compound & symmetry & system & theory & remark & result & experiment \\
\hline
Ag$_3$Cu & #123 & - & TPSS & - & electronic DOS in a window of about ±0.2 eV centered on the Fermi energy 0.267 states/eV per atom; mean Fermi speed 11.77 10⁵ m/s & - \\
C$_2$Hf$_2$Nb & #166 & - & PET-OMAD-S (machine-learned potential) & - & elastic tensor component C$_{44}$ 114.6 GPa; isotropic Poisson ratio (VRH) 0.232; polycrystalline longitudinal sound velocity 5.483 km s⁻¹; transverse acoustic velocity v$_T$ in polycrystalline form 3.239 km s⁻¹; elastic Debye temperature θ$_D$ 443.7 K & - \\
CrHfMo$_3$Zr & #160 & - & HSE & - & volume 17.1 Å^3/atom & - \\
Ba2Zn2Sb2O & P63/mmc & - & PET-OMAD-S (machine-learned potential) & - & volume 25.7 Å^3/atom & - \\
SnSiO4 & I-4 & - & HSE & - & volume 18.4 Å^3/atom & - \\
ordered Sn$_{2.5}$Ge$_{0.5}$Si$_2$C & #8 & biaxial ε$_∥$ = -1%, (001) plane & r²SCAN & - & frequency of the lowest Γ-point optical mode (negative values denote imaginary frequencies) 61.97 cm⁻¹ & - \\
Cs$_2$F$_6$LiNa$_3$ & #5 & - & r2SCAN+D4 & doubtful: it includes the strain energy of another functional's geometry & ΔH$_f$ -2.94 eV/atom & - \\
GeSe$_2$ & #166 & with the lattice vectors of PtSe$_2$ & r2SCAN+rVV10 & - & electronic DOS in a window of about ±0.2 eV centered on the Fermi energy 0.320 states/eV per atom; mean Fermi speed 4.077 10⁵ m/s & - \\
MgAsPN4 & Cc & - & r²SCAN & without LO-TO splitting & maximum zone-center phonon frequency (no LO-TO splitting) 1091 cm⁻¹ & - \\
ordered Hf$_{0.5}$Ti$_{1.5}$Zr$_2$N & #69 & - & HSE & - & frequency of the lowest Γ-point optical mode (negative values denote imaginary frequencies) 88.24 cm⁻¹ & - \\
ordered Ga$_{0.75}$Al$_{0.25}$Sb$_{0.5}$As$_{0.5}$ & #38 & - & mBEEF & - & hole eff. mass (directional harmonic avg.) 0.080 m0; ΔH$_{mix}$ relative to Ga$_3$AlSb$_4$ (Amm2) and Ga$_3$AlAs$_4$ (Amm2) 37.62 meV per atom & - \\
NaGaAsH & P3m1 & - & GW (G₀W₀@PBE) & - & calculated smallest direct gap 2.015 eV & - \\
WPt3 & P63/mmc & - & r2SCAN+rVV10 & - & ΔH$_f$ -0.23 eV/atom & - \\
MnSi$_2$ & #180 & - & r2SCAN+rVV10 & - & electronic DOS in a window of about ±0.2 eV centered on the Fermi energy 0.271 states/eV per atom; spin polarization near E$_F$ 99.95 %; largest local magnetic moment (spin contribution) 1.191 μ_B & - \\
4H-S$_2$Sn & #186 & - & TASK & - & calculated energy gap 2.07 eV & band gap 2.22 eV (4-layer polytype, optical absorption) \\
TiIrRhSn & I-4m2 & - & GGA-PBEsol & - & modulus of rigidity (Hill average) 89.07 GPa; Young's modulus E in the Hill approximation 235.8 GPa; elastic tensor component C$_{11}$ 299.3 GPa; elastic tensor component C$_{12}$ 188.6 GPa; elastic tensor component C$_{13}$ 168.8 GPa; elastic tensor component C$_{33}$ 358.3 GPa & - \\
GeTaTi$_2$ & #225 & with the lattice vectors of Ti$_2$TaSn & LAK & - & electronic DOS in a window of about ±0.2 eV centered on the Fermi energy 0.817 states/eV per atom; mean Fermi speed 3.098 10⁵ m/s & - \\
Ta2CoAl3 & R-3m & - & r2SCAN+rVV10 & - & electronic DOS in a window of about ±0.2 eV centered on the Fermi energy 0.751 states/eV per atom & - \\
LiO & #136 & biaxial ε$_∥$ = -3%, (001) plane & PBEsol+D3(BJ) & doubtful: it relaxed to a cell whose proportions differ from the given one's by over 8% & volume 8.8 Å^3/atom & unstrained LiO (P63/mmc): volume 8.47 Å³/atom (diffraction) \\
Ga$_2$In$_2$N$_3$Sb & #160 & at 8 gigapascals & r²SCAN & - & volume 16.1 Å^3/atom & - \\
AuLaPdRh & #47 & - & HSE & - & calculated energy gap 0.00 eV & - \\
ordered CsNbTe$_{0.5}$S$_{0.5}$Se$_2$ & #1 & - & r²SCAN & - & K$_0$ 15 GPa & - \\
AgI & Fm-3m & - & vdW-DF3-opt2 & - & volume 28.0 Å^3/atom & AgI (P6mm): volume 34.45 Å³/atom (diffraction) \\
Al$_2$CNSc$_6$ & #225 & uniaxial [111] strain of -1.2% & GGA-PBEsol & - & volume 17.1 Å^3/atom & - \\
ordered AlP$_{0.5}$As$_{0.5}$ & #166 & - & r²SCAN & - & volume 22.5 Å^3/atom & - \\
As$_2$CaNi$_2$ & #164 & - & GGA-PBEsol & - & electronic DOS in a window of about ±0.2 eV centered on the Fermi energy 0.588 states/eV per atom; isotropically averaged Drude plasma energy 4.763 eV; intraband plasma frequency ω$_p$ (E ∥ ab) 5.236 eV; Drude ħω_p (c-axis component) 3.636 eV; bulk resistivity × MFP, directional mean 11.72 10⁻¹⁶ Ω m²; bulk resistivity × MFP, basal plane 9.708 10⁻¹⁶ Ω m² & As2CaNi2 (I4/mmm): plasma energy 4.34 eV (single crystal, in the basal plane, 300 K, ab-plane reflectance) \\
AgLuSe$_3$Sr & #63 & with the lattice vectors of SrLaAgSe$_3$ & r²SCAN & without LO-TO splitting & maximum zone-center phonon frequency (no LO-TO splitting) 171 cm⁻¹ & - \\
P$_4$ReTa$_2$W & #187 & - & r²SCAN & - & ρ$_{calc}$ 11.89 g cm⁻³; mean nearest-neighbour distance 2.463 Å; a-axis lattice constant 3.273 Å; unit-cell edge length c 12.88 Å; average distance from the Re site to its 6 nearest neighbors 2.435 Å & - \\
Te$_2$Ti & #227 & - & HSE & - & frequency of the lowest Γ-point optical mode (negative values denote imaginary frequencies) 71.05 cm⁻¹ & - \\
Pd$_2$Ti & #139 & uniaxial [001] strain of -2% & SOGGA11 & - & electronic DOS in a window of about ±0.2 eV centered on the Fermi energy 0.744 states/eV per atom; mean Fermi speed 3.033 10⁵ m/s; total energy per atom referenced to zero strain 2.590 meV per atom; uniaxial tensile stress (negative in compression) -2.504 GPa & - \\
CuLaNiSi & #187 & - & GGA-PBEsol & without LO-TO splitting & maximum zone-center phonon frequency (no LO-TO splitting) 354 cm⁻¹ & - \\
NiRuW$_2$ & #25 & - & SevenNet-l3i5 (machine-learned potential) & - & volume 14.4 Å^3/atom & - \\